compound	symmetry	system	experimental value	functional	V/N [Å3/atom]
cubic TiTaMoAl	F-43m	-	-	LDA	15.6
trigonal strontium disilicide	P-3m1	-	SrSi2 (P4132): volume = 23.26 Å³/atom (diffraction)	vdW-DF-C09	23.1
Cu2TeI5Br	P1	-	-	PET-OMat-S+D3(BJ) (machine-learned potential)	32.8
wurtzite boron nitride	-	-	BN (F-43m): volume = 5.91 Å³/atom (diffraction)	rSCAN	5.9
trigonal ordered Hg0.25Zn0.75S0.5Te0.5	P3m1	-	-	r²SCAN	25.5
ferroelectric LiNbO3	R3c	at 3 GPa	LiNbO3 (R3c) at ambient pressure: volume = 10.55 Å³/atom (diffraction)	rMS-RPBEl	10.7
tetragonal ordered Ga0.2In0.8P0.4As0.6	I-4m2	-	-	r²SCAN	26.2
hexagonal CuIn	P6_3/mmc	-	-	HSE06	19.1